A neutral Ta_Mo center in Ta2MoN3 in No. 189 (36-site supercell, all Δμ = 0 relative to the elemental phases) was studied in SCAN+rVV10 (remark: doubtful: it includes the strain energy of another functional's geometry), where its formation energy E_f equals -2.21 eV.

Within r²SCAN, a neutral v_Sr center in BaSrAg2Zn2 in No. 164 (24-site supercell, all Δμ = 0 relative to the elemental phases) is found to have a formation energy E_f of 2.55 eV.

Within PET-MAD-S 1.6 (machine-learned potential), a Bi_Te center (next to 3 Hf) in a sheet of Hf3TiTe8 (1/24 substitution) is found to have an energy of substitution of 1.91 eV.

A Cu_Ag center (5-fold site) in Ba2Ag3GaAl4 in No. 115 (with 6.67% copper) was studied in HSE06, where its N(E) within ~0.4 eV of EF equals 0.474 states/eV per atom.

Within M05, InGa5P6 in No. 3 is found to have a theoretical largest gap near EF of 2.954 eV and a theoretical highest occupied to lowest unoccupied eigenvalue gap of 2.954 eV.

Within HSE03, the (11-20) surface plane of MgZr3Rh4 in No. 166 (6.8 Å thick film) is found to have a work function φ of 4.07 eV.

Within HSE06, YLuCu2C2 in No. 69 is found to have a formation energy per atom of -0.23 eV atom⁻¹.

A neutral v_Al center in TiAl2Cl8 in No. 15 (44-site supercell, all Δμ = 0 relative to the elemental phases) was studied in vdW-DF2 (remark: doubtful: it includes the strain energy of another functional's geometry), where its formation energy E_f equals 1.12 eV.

KB3S5 in P1 was studied in M06-SX, where its theoretical largest gap near EF equals 3.972 eV and its theoretical highest occupied to lowest unoccupied eigenvalue gap equals 3.972 eV.

InGaAsSb in No. 156 was studied in PBEsol, where its cell volume per atom equals 28.4 A^3/atom.

A neutral v_Cu center in BaCuAs in No. 194 (24-site supercell) was studied in PBEsol, where its N(E) within ~0.4 eV of EF equals 0.241 states/eV per atom.

β-PtO2 was studied in r²SCAN, where its cell length a equals 4.510 Å, its length of lattice vector b equals 4.531 Å, its unit-cell edge length c equals 3.146 Å, its density equals 11.73 g/cm^3, its mean nearest-neighbor separation equals 2.004 Å and its minimum interatomic distance equals 2.004 Å. Measurements on it find a = 4.484, b = 4.539, c = 3.136 Å (experimental value quoted from Range et al. 1987, on the paper's own axes). Measurements on PtO2 (P-3m1) find a density of 10.2 g/cm³.

A neutral v_Sn center (site 2 of 4) in AuCu5Sn4Bi2 in No. 156 (36-site supercell) was studied in r²SCAN, where its N(E) within ~0.4 eV of EF equals 0.371 states/eV per atom.

A 2D slab of HfZrS2Se2 in No. 11 (2 layers thick) was studied in HSE06+D3, where its cleavage energy Ecl equals 0.25 J m⁻².

The (100) surface plane of Rb2VCl4Br2 in No. 139 (10.6 Å thick film) was studied in PBEsol, where its magnetization M equals 0.11 μB per atom.

Within r²SCAN, ZnCuSn2O6 in No. 146 (remark: doubtful: the cell and its end members may not have kept one structure) is found to have a ΔE_mix vs. R-3 ZnSnO3 and R-3 CuSnO3 of 6.387 meV/atom.

Within r²SCAN, a neutral v_S center in a sheet of Hf3S2SeTe3 (36-site supercell) is found to have a geometric thickness (center to center of the outermost atoms) of 3.533 Å, a mean outward relaxation of the nearest neighbours around the defect of 0.453 Å and a largest atomic shift in the host crystal of 0.455 Å.

The (11-20) surface plane of Cd5STe4 in No. 160 (6.8 Å thick film) was studied in r²SCAN, where its VBM depth below vacuum equals 5.61 eV.

Te substituting for I in CsRbBrI in P4/mmm (12.5% Te) was studied in PBEsol, where its total spin moment ms of the cell equals 0.997 Bohr magnetons and its maximum spin magnetic moment on a single atom equals 0.412 Bohr magnetons.

Within r2SCAN+rVV10, the (110) surface plane of Ti3Ni5 in No. 123 (4.3 Å thick film) is found to have an E_surf of 2.20 J m⁻².

Within mBEEF, a Zr_Al center in D03-ordered Fe3Al (1/8 substitution) (remark: doubtful: it includes the strain energy of another functional's geometry) is found to have an energy of substitution of 1.00 eV.

IrNi2 in No. 139 was studied in optB86b-vdW, where its N(E) within ~0.4 eV of EF equals 1.674 states/eV per atom.

Within GW (G0W0@r2SCAN), the (0001) surface plane of MgMn2F6 in No. 148 (5.1 Å thick film) (remark: doubtful) is found to have a theoretical energy gap of 8.08 eV.

The (100) surface plane of Hf4NbC5 in No. 87 (14.5 Å thick film) was studied in r²SCAN, where its E_surf equals 2.57 J m⁻².

Within r²SCAN, a Se_C center in Ti3ZnCN in No. 164 (1/8 substitution) is found to have a cell length a of 3.086 Å, a unit-cell edge length c of 18.21 Å, a ⟨dNN⟩ (dopant site, 6-fold coordination) of 2.343 Å and a volumetric strain based on volume per atom of 2.512 %.

Within LDA, ScRu6P4 in P-6m2 is found to have a N(E) within ~0.4 eV of EF of 0.487 states/eV per atom.

Within HISS, the (110) surface plane of LaLu2AlO6 in No. 31 (9.3 Å thick film) is found to have a theoretical energy gap of 4.20 eV.

Within MACE-MPA-0 (machine-learned potential), Ag21AlSn2 in No. 71 is found to have a formation energy per atom of -0.02 eV atom⁻¹.

Within LDA, CaMg2S3 in No. 71 is found to have a harmonic mean of the directional hole effective masses of 0.511 m_e.

The (110) surface plane of NaGaO2 in No. 122 (5.5 Å thick film) was studied in SCAN, where its VBM depth below vacuum equals 5.75 eV.

A neutral Sr_K center in K2SrNiN6O12 in No. 202 (44-site supercell) was studied in r²SCAN, where its maximum spin magnetic moment on a single atom equals 1.470 Bohr magnetons.

The (11-20) surface plane of Pb2SnS2Se in No. 164 (8.4 Å thick film) was studied in HSE06, where its electron affinity equals 3.19 eV.